Crystal, Space group, Theory, Remark, Result, expt.
Cd4S2SeTe, I-4, r2SCAN, -, electron effective mass 0.12 mₑ, -
SrP, C2/m, r²SCAN+SOC, -, ΔHf -1.05 eV/atom, -
Ga4NP2Bi, Pmm2, HISS+SOC, -, theoretical Eg 0.00 eV, -
27R-SiC, R3m, PBEsol, -, volume per atom 10.3 Å³/atom, "volume = 10.34 Å³/atom (27-layer polytype, diffraction)"
Li2HgGeS2Te2, C2, PBEsol, -, electron effective mass 0.15 mₑ, -
KLiS, P4/nmm, PET-OMAD-S (machine-learned potential), without LO-TO splitting, highest optical phonon frequency at Γ 399 cm⁻¹, -
Ca4YScS6, C2/m, WC, doubtful: it includes the strain energy of another functional's geometry, ΔHf -2.27 eV/atom, -
LaPt2Cu2, P4/mmm, PBEsol, -, "second-order elastic constant C33 216.9 GPa; second-order elastic constant C44 36.44 GPa; unscreened plasma energy averaged over polarisation directions 4.380 eV; bare in-plane plasma frequency ωp,ab 4.715 eV; c-axis Drude plasma frequency 3.617 eV; (ρλ)_avg over directions 16.33 10⁻¹⁶ Ω m²", -